Q: What does GGA-PBE give for Sr2TiNbO6 (space group P4/mmm, no. 123) ((100)-plane biaxial strain: +1.6%, cell clamped out of plane)?
A: The density of states within about 0.2 eV of the Fermi energy is 0.214 states/eV per atom, the energy difference ΔE with respect to the unstrained lattice is 8.168 meV atom⁻¹ and the direction-averaged in-plane stress σ_ip (positive for tension) is 6.045 GPa.

Task: estimate the GGA-PBE result for Ta4VC5 (space group I4/mmm, no. 139) (+1% [100] uniaxial strain).
Answer: density of states within about 0.2 eV of the Fermi energy 0.423 states/eV per atom, energy difference ΔE with respect to the unstrained lattice 1.604 meV atom⁻¹ and uniaxial tensile stress (negative in compression) 4.884 GPa

Q: What does GGA-PBE give for WTiS2Se2 (space group P3m1) (at 3 GPa)?
A: The density of states within about 0.2 eV of the Fermi energy is 0.311 states/eV per atom.

Q: What does r²SCAN give for HgSnSTe (space group P4/mmm, no. 123) (at 1.5 GPa)?
A: The density of states within about 0.2 eV of the Fermi energy is 0.364 states/eV per atom.

Q: What does GGA-PBE give for PbGe (space group I-4m2) (on the lattice of PbSn)?
A: The density of states within about 0.2 eV of the Fermi energy is 0.695 states/eV per atom and the average Fermi velocity is 9.772 10⁵ m/s.

Task: estimate the optB88-vdW result for Ta2NbAl6 (space group C222, no. 21).
Answer: density of states within about 0.2 eV of the Fermi energy 0.738 states/eV per atom

Task: estimate the SCAN result for Ru2PtCuAl2 (space group P-4m2).
Answer: density of states within about 0.2 eV of the Fermi energy 0.856 states/eV per atom, near-E_F spin polarization -26.19 % and maximum site-projected spin moment 0.967 μB

Q: What does PW91 give for omega-phase Ti?
A: The density of states within about 0.2 eV of the Fermi energy is 0.976 states/eV per atom, the average Fermi velocity is 2.171 10⁵ m/s, the G_H is 62.93 GPa, the VRH-averaged elastic modulus E is 160.6 GPa, the c11 is 206.8 GPa and the c12 is 89.50 GPa.
When it is measured, the shear modulus is 60 GPa (polycrystal, resonant ultrasound), the Young's modulus is 152 GPa (polycrystal, resonant ultrasound), the C11 is 178.9 GPa (300 K, measured polycrystal stiffness) and the C12 is 90.2 GPa (300 K, measured polycrystal stiffness).